Calculated properties

With optB88-vdW, we obtain for rock-salt calcium sulfide a shear modulus (VRH average) of 42.94 GPa, an E_VRH of 104.3 GPa, a second-order elastic constant C11 of 136.7 GPa, a second-order elastic constant C12 of 23.12 GPa and a second-order elastic constant C44 of 35.57 GPa. With GFN1-xTB (tight binding), we obtain for ordered Sn0.125Si0.875 in P-43m a shear modulus (VRH average) of 39.57 GPa, an E_VRH of 102.8 GPa, a second-order elastic constant C11 of 124.5 GPa, a second-order elastic constant C12 of 65.48 GPa, a second-order elastic constant C44 of 48.14 GPa and a Poisson's ratio from the Hill-averaged bulk and shear moduli of 0.299. With PET-MAD-S 1.6 (machine-learned potential), we obtain for TiPN3 in Amm2 a shear modulus (VRH average) of 77.85 GPa, an E_VRH of 203.3 GPa, a Poisson's ratio from the Hill-averaged bulk and shear moduli of 0.306, a polycrystalline longitudinal sound velocity of 9.453 km/s, a polycrystalline transverse sound velocity of 5.000 km/s and a ΘD (elastic) of 709.7 K. With PET-OMAD-S (machine-learned potential), we obtain for ordered AlP0.25As0.75 in Pm a shear modulus (VRH average) of 36.51 GPa, an E_VRH of 93.48 GPa, a Poisson's ratio from the Hill-averaged bulk and shear moduli of 0.280, a theoretical Vickers hardness (Hv, empirical model) of 5.514 GPa, a polycrystalline longitudinal sound velocity of 5.936 km/s and a polycrystalline transverse sound velocity of 3.281 km/s. With rigid-ion Morse (force field), we obtain for magnesium titanate (MgTiO3) in R3m (remark: doubtful: the cell is unstable against strain in DFT) a shear modulus (VRH average) of 31.20 GPa, an E_VRH of 87.14 GPa and a Poisson's ratio from the Hill-averaged bulk and shear moduli of 0.397. With GGA-PBE, we obtain for rutile-type zirconium dioxide a shear modulus (VRH average) of 92.71 GPa, an E_VRH of 240.3 GPa, a second-order elastic constant C11 of 240.7 GPa, a second-order elastic constant C12 of 166.8 GPa and a second-order elastic constant C13 of 137.9 GPa. Measurements on ZrO2 (P21/c) find a Young's modulus of 244 GPa (powder, compiled measurements extrapolated to zero porosity). Measurements on ZrO2 (monoclinic, P21/c) find a shear modulus of 96.3 GPa (polycrystal, 298 K). With PET-OMat-S (machine-learned potential), we obtain for NbWSi in P-62m a shear modulus (VRH average) of 110.2 GPa, an E_VRH of 283.6 GPa, a second-order elastic constant C11 of 374.9 GPa, a second-order elastic constant C12 of 157.0 GPa, a second-order elastic constant C13 of 160.5 GPa and a second-order elastic constant C33 of 301.3 GPa. With MACE-MPA-0 (machine-learned potential), we obtain for AuFeO2 in C2/m (remark: doubtful) a shear modulus (VRH average) of 51.59 GPa, an E_VRH of 137.0 GPa, a highest Γ-point phonon frequency of the simulation cell of 526.0 cm^-1, a Poisson's ratio from the Hill-averaged bulk and shear moduli of 0.328, a polycrystalline longitudinal sound velocity of 4.703 km/s and a polycrystalline transverse sound velocity of 2.379 km/s.